Computed values

According to SevenNet-0 (machine-learned potential), O6Pb2RuTa [No. 123] has a volume of 13 Å³/atom.
At the PET-OMat-S (machine-learned potential) level, Mo3Nb4W2 [No. 164] (+0.5% (0001) biaxial strain) shows an elastic strain energy of 0.688 meV/atom and an average in-plane stress (σ_xx + σ_yy)/2 (tensile > 0) of 1.309 GPa.
According to PET-OMat-S (machine-learned potential), ScAsS [P4/nmm] has an E_form of -1.3 eV atom⁻¹.
According to HSE06, AgAlGa2La [No. 119] (remark: doubtful: it includes the strain energy of another functional's geometry) has an E_form of -0.6 eV atom⁻¹.
At the LDA level, GaO3Sc [No. 160] shows a computed energy gap of 2.2 eV.
According to PBEsol, Cr3Rh13 [No. 38] has a volume of 13 Å³/atom.
At the r2SCAN level, BePb5S4Te2 [P3m1] shows a volume of 34 Å³/atom.
At the PBEsol level, AgS2V [No. 160] (keeping the NaVS2 lattice) shows a mean nearest-neighbour distance of 2.522 Å and a mean Ag-site bond distance (CN = 6) of 2.807 Å.
At the PBEsol level, C2Hf7N2Nb [No. 25] shows a density of electronic states g(E) within roughly 0.4 eV on either side of the Fermi level of 0.479 states/eV per atom.
At the LDA level, CrHgO2 [No. 166] (++−− spin pattern) shows a computed energy gap of 0.0 eV.
According to PBEsol, CaMg [No. 62] has a volume of 30 Å³/atom.
At the r2SCAN level, C38-type manganese aluminum germanide (-1.5% (001) biaxial strain) shows a density of electronic states g(E) within roughly 0.2 eV on either side of the Fermi level of 0.310 states/eV per atom, a spin polarization P close to the Fermi level of 31.74 % and a largest local spin magnetic moment μ_spin of 2.261 μB. In experiments on unstrained MnAlGe (P4/nmm), the ordered moment is 1.4 μB (powder, for Mn, neutron diffraction).
At the mBEEF level, HfNi [No. 157] shows a volume of 15 Å³/atom.
According to rVV10, CCl3F3Pb [No. 12] has a computed energy gap of 1.8 eV.
According to HSE06, Ag2AlGaSe4 [No. 82] has an onset of the high-absorption region (α ≥ 10/μm) of 3.265 eV, a reflectance at 589 nm of 21.38 %, an optical constant n at 589 nm of 2.719, a k at 589 nm of 0.061, an optical constant n at 193 nm of 2.372 and a k at 193 nm of 1.581.
At the PBEsol level, BiNbO4 [P-1] (+1% biaxial strain in the (010) plane, other dimensions held) shows a conduction-band effective mass of 1.03 m_e.